Computed values

| Compound | Symmetry | System | Functional | Remark | Calculated lowest direct bandgap [eV] | experiment |
|---|---|---|---|---|---|---|
| Au3AlGa2O6 | C2/m | - | DFT-HSE06 | - | 1.703 | - |
| ordered Mg₀.₅Hg₀.₅O | R3̄m, rhombohedral | pressure: 12 GPa | MS0 | - | 2.495 | - |
| rhombohedral tungsten disulfide | - | +1.2% [112̄0] uniaxial strain | r2SCAN+D3(BJ) | - | 1.897 | unstrained WS2 (3R, R3m): smallest direct gap = 2.06 eV (77 K, A exciton transition energy, exciton binding not added) |
| iron diarsenide | Pnnm, orthorhombic | pressure: 8 GPa | HSEsol | doubtful: the k-points may have missed a band edge, or a crossing of bands | 1.658 | - |
| yellow mercuric iodide | Cmc2₁, orthorhombic | - | r2SCAN+rVV10 | - | 2.700 | HgI2 (tetragonal, P42/nmc): band gap = 2.13 eV (298 K) |
| Rb₂SBr₄ | I4/mmm, tetragonal | - | GW (G0W0@PBEsol) | - | 4.119 | - |
| TaPO₅ | P4/nmm, tetragonal | cell parameters taken from TaSbO₅ | DFT-HSE06 | - | 4.416 | - |
| In₂AgAsS₂ | I4̄m2, tetragonal | - | evGW0@r2SCAN | - | 0.616 | - |
| Cs2Rb3H5 | C2/m | - | r2SCAN+D4 | - | 3.092 | - |
| SnMg₂GeN₄ | Pmn2₁, orthorhombic | - | DFT-r2SCAN | - | 1.944 | - |
| beta-cristobalite silica | I4̄2d, tetragonal | - | RS-DDH | - | 10.21 | SiO2 (P42/mnm): optical gap = 8.75 eV (single crystal, 290 K, optical absorption threshold) |
| ScBiOS2 | Ima2 | - | BLYP | - | 1.078 | - |
| ZrAgKF₆ | P312, trigonal | pressure: 10 GPa | DFT-r2SCAN | - | 3.584 | - |
| Zn₃Mg₃S₂Se₄ | Cm, monoclinic | +1% [010] uniaxial strain | TASK | - | 3.704 | - |
| strontium zinc oxide | R3̄m, rhombohedral | pressure: 3 GPa | DD-RSH-CAM | - | 6.209 | SrZnO2 (Pnma): band gap = 3.95 eV (nanostructure, optical absorption edge) |
| boron monoselenide | R3̄m, rhombohedral | - | DFT-HSE06 | - | 3.944 | - |
| NaSnH | Ama2 | - | DFT-HSE06 | doubtful | 0.245 | - |
| phosphorus trifluoride | Ama2, orthorhombic | pressure: 1.5 GPa | DFT (LDA) | - | 5.567 | - |
| Rb2SeBr6 | Fm-3m | on the lattice of Rb2SeCl6 | HSEsol | - | 2.629 | - |
| Bi₂STeSe | P2/m, monoclinic | - | SOGGA11-X | - | 2.091 | - |
| calcite CaCO3 | R-3c | - | DFT-HSE06 | - | 7.283 | - |
| cassiterite (tin dioxide) | - | +3.6% [001] uniaxial strain | r2SCAN+D3(BJ) | - | 1.511 | unstrained SnO2 (rutile, P42/mnm): band gap = 3.7 eV (0 K) |
| Pb₂GeSSe₂ | Imm2, orthorhombic | - | r2SCAN+SOC | - | 0.415 | - |
| Cu₃KS₂ | P3̄m1, trigonal | - | DFT-HSE06 | - | 2.668 | Cu3KS2 (C2/m): band gap = 1.46 eV (powder, UV-vis absorption) |